Crystal  Symmetry  System  Theory  Remark  Result  measured
AgO2  Fd-3m  -  PBE  doubtful  density of states within about 0.4 eV of the Fermi level 1.061 states/eV per atom  -
Ge3SiO8  P2/m  +2.4% biaxial strain in the (010) plane  HSE06@PBE  -  calculated band gap 3.7 eV  -
monoclinic ordered PdSe₁.₅S₀.₅  P2₁  uniaxial strain ε = -1% along [010]  rev-vdW-DF2  -  energy relative to the unstrained cell 0.814 meV/atom; uniaxial stress, positive in tension -1.398 GPa  -
hexagonal NbSeTe  P6̄m2  [112̄0], [0001] shear strain component = +2.25%  LDA  -  density of states within about 0.2 eV of the Fermi level 1.063 states/eV per atom  -
tetragonal SrC₂  -  +3% [110] uniaxial strain, lateral dimensions fixed  PET-OMAD-S (machine-learned potential)  -  lowest optical phonon at the zone centre (negative if imaginary) 140.6 cm⁻¹  -
tetragonal Ba₂ZrSnO₆  P4/mmm  P = 10 GPa  GLLB-SC  -  calculated band gap 5.0 eV  BaZr0.5Sn0.5O3 (alloy, Pm-3m) at ambient pressure: band gap = 4.2 eV (UV-vis diffuse reflectance at room temperature)
trigonal Ru₅Mo  P3̄m1  -  PBE  -  density of states within about 0.4 eV of the Fermi level 0.930 states/eV per atom  -
trigonal WMoS₃Se  P3m1  -  GW (G0W0@PBE)  -  calculated band gap 1.2 eV  -
monoclinic ordered Si₀.₅Ge₀.₂₅Sn₀.₂₅  Cm  uniaxial strain ε = -1.2% along [100]  MACE-MPA-0 (machine-learned potential)  -  volume 24 Å³ per atom  -
trigonal Ba₂LaRu₃O₉  P3̄m1  -  LDA  -  calculated band gap 0.0 eV  -
chalcopyrite AgAlTe₂  -  under biaxial strain of +1.6% in the (001) plane  r²SCAN  -  hole mass (harmonic mean over directions) 0.317 m_e  -
orthorhombic Pb₄SSeTe₂  Pmm2  under biaxial strain of +1.6% in the (001) plane  optB86b-vdW  -  calculated band gap 0.5 eV  -
trigonal HfAsI  P3m1  under biaxial strain of +1% in the (0001) plane  GW (G0W0@PBE)  -  calculated band gap 1.8 eV  -
tetragonal CaFe₂PAs  I4mm  uniaxial strain ε = -2% along [100]  MACE-MPA-0 (machine-learned potential)  -  energy relative to the unstrained cell 3.351 meV/atom; uniaxial stress, positive in tension -3.411 GPa  -
GaAl5As6  Pmm2  -  LDA  -  calculated smallest direct gap 1.339 eV  -
monoclinic InAlBN₃  Cm  -  PET-OMAD-S+D3(BJ) (machine-learned potential)  without LO-TO splitting  highest zone-center phonon 938 cm⁻¹  -
CdGe2Br6  P-3m1  -  vdW-DF  -  volume 32 Å³ per atom  -
trigonal Hf₂ZrTiSe₈  P3̄m1  under biaxial strain of -2.4% in the (0001) plane  r2SCAN+D3(BJ)  -  strain normal to the (0001) plane 1.068 %  -
monoclinic TiGeSi  C2/c  uniaxial strain ε = -1% along [001]  PBE  -  longest distance from Ti to its first shell of neighbours 2.878 Å; mean transverse strain 0.233 %  -
orthorhombic NbMoN₂  Imm2  -  r²SCAN  -  volume 10 Å³ per atom  -
cubic Na₂Mg₃Te₄  P4̄3m  -  AM05  -  formation energy -0.8 eV per atom  -
monoclinic ordered In₁.₅Al₀.₅O₃  Cm  -  PBE  -  volume 13 Å³ per atom  -
Ruddlesden-Popper Sr₂HfO₄  -  -  PBE  doubtful: it includes the strain energy of another functional's geometry  formation energy -3.2 eV per atom  -
hexagonal TiW₃Al₂C₂  P6̄m2  -  AM05  doubtful: it includes the strain energy of another functional's geometry  energy relative to the P3m1 order 18.41 meV/atom  -